{"formula": "Ba2O5Tc", "sg": "Pnma", "xc": "DFT-HSE06", "calculated lowest direct bandgap [eV]": 1.54}
{"formula": "Zr36IrAl17C18", "sg": "P-6m2", "xc": "DFT-r2SCAN", "remark": "the magnetic order is undecided", "maximum atomic magnetic moment μ_max [Bohr magnetons]": 0.06, "J_s [T]": 0.01, "absolute value of the spin polarization at E_F [%]": 3}
{"formula": "C2Sc3Ti", "sg": "P-4m2", "xc": "DFT-r2SCAN", "mass density [g/cc]": 3.48, "energy relative to the most stable decomposition products [meV atom⁻¹]": 53, "cohesive energy per atom [eV per atom]": 5.92, "density of states at the Fermi level [per eV per atom]": 0.43}
{"formula": "Mn2O3", "sg": "Pbcn", "xc": "DFT-r2SCAN", "bulk modulus [GPa]": 189, "observed": "Mn2O3 (Ia-3): bulk modulus = 169.1 GPa (powder, synchrotron X-ray diffraction in a diamond anvil cell)"}
{"formula": "Na3Dy4CuPd24O32", "sg": "R3", "xc": "DFT-HSE06", "remark": "4f levels left out", "calculated band gap [eV]": 0.5}
{"formula": "HgSnSCl2", "sg": "Cmcm", "xc": "DFT-r2SCAN", "ΔH_f [eV per atom]": -0.8}
{"formula": "(110)-oriented AlMoSi surface", "sg": "Fdd2", "xc": "DFT-r2SCAN", "WF [eV]": 4.5}
{"formula": "K7Mo3O13", "sg": "P-1", "xc": "r2SCAN+U", "mass density [g/cc]": 2.94, "energy relative to the most stable decomposition products [meV atom⁻¹]": 45}
{"formula": "Al2O6Te", "sg": "P321", "case": "F in an interstitial position (F_i)", "xc": "the study of a defect (r2SCAN, against HSE06's band edges)", "mid-gap defect formation energy in the most favourable chemical-potential limit [eV]": 5.37, "E_f(F_i) at E_F = E_VBM + E_g/2 with μ_F at its elemental value [eV]": 2.25}
{"formula": "Sm2Mg2NiCuBi4", "sg": "P3m1", "xc": "HSE06+D3", "ΔH_f [eV per atom]": -0.5}
{"formula": "AlF4Ga3O4", "sg": "C2", "xc": "optB86b-vdW", "calculated lowest direct bandgap [eV]": 3.09}
{"formula": "CaCu2O4", "sg": "Pbcm", "xc": "DFT-HSE06", "calculated band gap [eV]": 2.2}
{"formula": "Br2CY2", "sg": "P-3m1", "xc": "r2SCAN+D4", "mass density [g/cc]": 4.84, "energy relative to the most stable decomposition products [meV atom⁻¹]": -32}
{"formula": "monazite-type AsLaO4", "xc": "DFT-HSE06", "calculated lowest direct bandgap [eV]": 6.47, "calculated band gap including spin-orbit coupling [eV]": 6.35}
{"formula": "Hg3S16W8", "sg": "P-3m1", "xc": "DFT-HSE06", "calculated lowest direct bandgap [eV]": 2.27}
{"formula": "O6OsRa2", "sg": "P-3m1", "xc": "DFT-r2SCAN", "bulk modulus [GPa]": 80}
{"formula": "Ac6BaSb4SeTe2", "sg": "I4/mmm", "xc": "r2SCAN+rVV10", "V/N [Å³ per atom]": 38}
{"formula": "AlCl8Pa", "sg": "I-4", "xc": "DFT-r2SCAN", "V/N [Å³ per atom]": 29}
{"formula": "AlCl6Tl", "sg": "P21212", "xc": "r2SCAN+rVV10", "ΔH_f [eV per atom]": -1.3}
{"formula": "Mg2SnSiP4", "sg": "I-4", "case": "(110) surface", "xc": "band alignment (HSE06, as a correction to r2SCAN+rVV10)", "minimum band offset relative to CdTe (HSE06) [eV]": 0.23, "HSE06 valence band offset (hole barrier) from CdTe at the most stable surface [eV]": 0.23, "electron injection barrier from CdTe at the most stable face (HSE06) [eV]": 0.52}
{"formula": "InPt2Sc2", "sg": "P42/mnm", "xc": "DFT-PBEsol", "shear modulus [GPa]": 43, "tensile modulus [GPa]": 115}
{"formula": "ilmenite BiNaO3", "sg": "R-3", "xc": "r2SCAN+rVV10", "calculated band gap [eV]": 1.7, "observed": "band gap = 2.62 eV"}
{"formula": "Co10AlB3", "sg": "Fm-3m", "case": "dilute Cu solute", "xc": "DFT-r2SCAN", "Cu solution energy E_sol [eV]": 0.41, "heat of solution of copper at its solubility limit [eV]": 0.41, "change in crystal volume on incorporating a single copper impurity [Å3]": 1.1, "change in heat of solution ΔH_sol on going from the elemental reference to saturation [eV]": 0.00}
{"formula": "InSi24As8", "sg": "P-3m1", "xc": "DFT-r2SCAN", "total magnetic moment per atom [μB per atom]": 0.0}